Calculated properties

Hg$_4$In$_5$Te (C2/m, No. 12) by r2SCAN+rVV10 -> signed spin polarisation of the current (majority +, minority −) 0.00 %, rms Fermi velocity 9.90 10⁵ m/s, smallest principal plasma frequency 5.37 eV, resistivity–MFP product 13.5 10⁻¹⁶ Ω m², ρ × λ (best axis) 12.2 10⁻¹⁶ Ω m², ρλ along the worst axis 16.9 10⁻¹⁶ Ω m²
Ba$_2$HfS$_4$ (I4/mmm, No. 139) by r²SCAN -> calculated minimum direct energy gap 1.33 eV
Na$_3$MoN$_3$ (Cc, No. 9) by r2SCAN, of the electrons alone, at long wavelengths -> birefringence 0.300, refraction index 2.144
BeSO$_4$ (I$\bar{4}$, No. 82) by r²SCAN -> maximum phonon frequency ω$_{max}$ at the Gamma point (no NAC) 1145 cm^-1, position of the strongest Raman peak between 120 and 400 cm⁻¹ 360 cm^-1, Raman efficiency of the most intense line between 120 and 400 cm⁻¹ 24.0 10⁻⁹ per cm and steradian, fraction of the full spectrum's integrated Raman intensity due to the strongest line from 120 to 400 cm⁻¹ 19 %, total Raman scattering efficiency in the 120–400 cm⁻¹ range (excluding LO modes) 28.2 10⁻⁹ per cm and steradian
GdScO$_3$ (Pnma, No. 62) by r2SCAN+rVV10 -> modulus of elasticity in shear 90 GPa, elastic modulus 232 GPa
SrLaMgTaO$_6$ (Pc, No. 7), temperature: 300, mass of: Sr, mass: 138.9 by Boltzmann equation in r2SCAN, with Sr's mass set to 138.9 -> off-diagonal share of the phonon thermal conductivity at room temperature from r2SCAN Boltzmann transport with one atomic species assigned a different mass 13.39 %, 4-phonon to total scattering rate ratio τ$_{4ph}$⁻¹/τ$_{tot}$⁻¹ for heat-carrying modes with one element's mass rescaled (phonon BTE, r2SCAN, 300 K) 6.4 %, mean free path above which phonons carry half of the heat at room temperature (Boltzmann transport equation, r²SCAN, altered mass for one element) 75.2 nm, κ$_{ph}$,a (300 K, r2SCAN BTE, modified mass for one atomic species) 3.75 W/m-K, b-axis lattice thermal conductivity at room temperature (BTE, r2SCAN) with the atomic mass of one element changed 3.25 W/m-K, lattice thermal conductivity along the c axis at room temperature (BTE, r2SCAN, one element's mass modified) 3.62 W/m-K
Sc$_3$TaN$_4$ (Pm$\bar{3}$m, No. 221) by r²SCAN -> cell volume per atom 11.0 Å³ per atom
Bi2MgMnO6 (P21/c) by r2SCAN+U -> highest magnetic moment on any atom 2.61 μB, magnetic polarization J 0.00 T, min(E$_{non}$-FM) − E$_{FM}$ -3 meV per magnetic atom
MgPdZn$_2$ (I4/mmm, No. 139) by r2SCAN+rVV10 -> formation energy from the elements -0.43 eV per atom
Ca$_3$PdSi$_3$ (C2/m, No. 12), (20$\bar{1}$) facet by r²SCAN -> surface energy γ 0.65 J/m^2
Sr$_3$LaNb$_3$O$_{12}$ (R3, No. 146) by r2SCAN+rVV10 -> largest longitudinal-mode acousto-optic figure of merit 1.58 10⁻¹⁵ s³/kg, maximum n⁷p²/(ρv) for Brillouin scattering 106 10⁻⁹ m² s/kg, dn_avg/dP 2.89 10⁻³ per GPa, maximum stress-optic coefficient 4.28 per TPa
Cu$_2$TiSe$_3$ (C2/m, No. 12), temperature: 600, bands: hse06, doping: 19 by Boltzmann transport at a constant relaxation time (r2SCAN's bands fitted to HSE06's, with spin-orbit coupling) -> Seebeck coefficient at 600 K and a hole concentration of 10¹⁹ cm⁻³ in the constant relaxation time approximation 408 μV K⁻¹, conductivity mass of holes (p = 10¹⁹ cm⁻³, T = 600 K) 0.73 m₀, N$_v$*K* for 10¹⁹ holes/cm³ at T = 600 K 2.1, maximum p-type power factor at 600 K (τ = 10 fs) 26.3 μW/(cm K²), (S²σ)_max for hole doping along the highest-PF axis (CRTA, τ = 10 fs, T = 600 K) 32.6 μW/(cm K²), peak σS² along the most favourable axis relative to σS² along the least favourable axis at equal p-type doping (600 K) 2.1
ilmenite-type TiSnO$_3$ (R$\bar{3}$, No. 148) by r2SCAN+rVV10 -> K$_0$ 44 GPa [experimental value: bulk modulus = 23 GPa (synchrotron powder diffraction in a diamond anvil cell to 19 GPa)]
α-Ti$_3$AlC$_2$ by r²SCAN -> line resistivity at 8 nm linewidth and 300 K (square cross-section, r2SCAN with any spin-orbit coupling correction) 23.9 micro-ohm cm, Drude scattering time τ at room temperature 26.6 fs, phonon contribution to the resistivity at 77 K from Ziman's formula with the r2SCAN functional and any spin-orbit coupling (SOC) correction 1.03 micro-ohm cm, ħω_p (r²SCAN) 3.30 eV, temperature coefficient of the phonon-limited resistivity at room temperature (r2SCAN, with any spin-orbit correction) 0.457 % per K, r2SCAN electrical resistivity anisotropy ratio (max/min, including any SOC correction) 5.22
CdBeS$_2$ (I$\bar{4}$2d, No. 122) by HSE06, on the structure from r2SCAN -> high-frequency dielectric constant (HSE06) 5.19
CaZn$_5$ (P6/mmm, No. 191) by r2SCAN, harmonic -> lowest zone-centre optical mode frequency calculated with r2SCAN (negative if imaginary) 87 cm^-1, r2SCAN frequency of the highest-lying Γ phonon before the LO-TO correction 235 cm^-1, softest cell-doubling zone-boundary phonon in r2SCAN (imaginary frequencies given as negative) 51 cm^-1, largest-magnitude imaginary frequency in the r2SCAN phonon spectrum (shown as negative, 0 if none) 0 cm^-1, highest r2SCAN phonon frequency 254 cm^-1, average phonon frequency ⟨ω⟩ calculated with r2SCAN 138 cm^-1
Ti$_2$Si$_2$O$_7$ (C2/m, No. 12) by HSE06 -> calculated minimum direct energy gap 3.20 eV
GdO(NO3) (P-421m), wavelength: 193 by HSE06 with independent particles, at long wavelengths -> zero-frequency refractive index n(0) from HSE06 bands in the IPA 1.70, HSE06 independent-particle birefringence in the long-wavelength limit 0.103
ordered In$_{0.5}$Ga$_{0.5}$O (R$\bar{3}$m, No. 166) by r²SCAN -> formation energy from the elements -1.64 eV per atom
ZnAlON (Pmc2$_1$, No. 26) by a photodiode's simulation (drift-diffusion, with HSE06's gap and AMSET on r2SCAN's bands) (remark: for evenly absorbed light, since the calculation absorbs none) -> photodiode 3 dB bandwidth 2.91 GHz, photocurrent density at saturation 424.6 A/cm²
Ta$_5$Re$_3$ (P4/mmm, No. 123) by r²SCAN -> cell volume per atom 16.6 Å³ per atom
HfTa$_2$ (P6$_3$/mmc, No. 194), (20$\bar{2}$3) facet by r²SCAN -> surface energy γ 2.36 J/m^2
K2NiF4-type Ba$_2$ZrO$_4$ by TASK -> calculated smallest vertical gap minus fundamental gap at the TASK level 0.13 eV
Sc5Zr4N10 (C2/m) by r²SCAN -> polarization-dependent reflectance difference (633 nm) 4 points, avg. imaginary dielectric constant from band-to-band transitions (800–2500 nm) 3.53, mean absorption cross section per unit volume of a small sphere in water at wavelengths from 700 to 1350 nm 8.9 μm² per μm³, mean absorption cross section per unit volume of a small sphere in water at wavelengths from 400 to 700 nm 7.4 μm² per μm³